First-principles data

1. zircon-type ScVO4 (space group I41/amd), -3.6% uniaxial strain along [001]: DFT-HSE06 calculated bandgap energy 4.4 eV; vs experimental value: unstrained ScVO4 (I41/amd): optical gap 3.49 eV (77 K, lowest band of the luminescence excitation spectrum)
2. orthorhombic Nb2Si2CGe3 (space group Cmm2): MS-B86bl average DOS within approximately ±0.2 eV of the Fermi level 0.582 states/eV per atom
3. TaMo2S2Se4 (space group P3m1): r²SCAN+D3(BJ) unit-cell edge length a 3.310 angstrom, cell parameter along the c axis 19.57 angstrom, D_calc 6.734 g/cc, average nearest-neighbor distance 2.505 angstrom
4. monoclinic Zn3AsCl3 (space group Pm): DFT-PBEsol compression modulus 27 GPa
5. Rb2LiNiF6 (space group Fm-3m), spins ferromagnetic: AM05 magnetic moment 0.1 μB per atom
6. tetragonal TaCo2Ga intermetallic (space group P4/mmm): SCAN average DOS within approximately ±0.2 eV of the Fermi level 0.371 states/eV per atom, mean Fermi speed 3.802 10⁵ m/s, spin polarization ratio near the Fermi energy 90.24 %, maximum local spin moment 1.174 μB
7. tetragonal NbMn2Fe intermetallic (space group P4/mmm): SevenNet-0 (machine-learned potential) G_Hill 56.36 GPa, polycrystalline Young's modulus (Hill) 155.1 GPa, C11 315.6 GPa, C12 149.6 GPa, C13 185.1 GPa, C33 227.5 GPa
8. C11b PdTi2, strained +1.5% in shear between [100] and [001]: PET-OMAD-S (machine-learned potential) strain energy 0.964 meV atom⁻¹, tangential stress 1.306 GPa
9. tetragonal TcTlCsFCl5 (space group P4_2mc): r²SCAN+SOC volume per atom 27 A^3/atom
10. monoclinic SrMg2NiF8 (strontium magnesium nickel fluoride) (space group P2/m), parallel spin configuration: rVV10+U maximum local spin moment 1.770 μB
11. monoclinic Sn2Zn2As3P (space group C2): LC-ωPBE calculated Eg^dir 5.562 eV
12. α-PbO, +2% axial strain along [100] at fixed cross-section: DFT (LDA) electron effective mass 0.30 m_e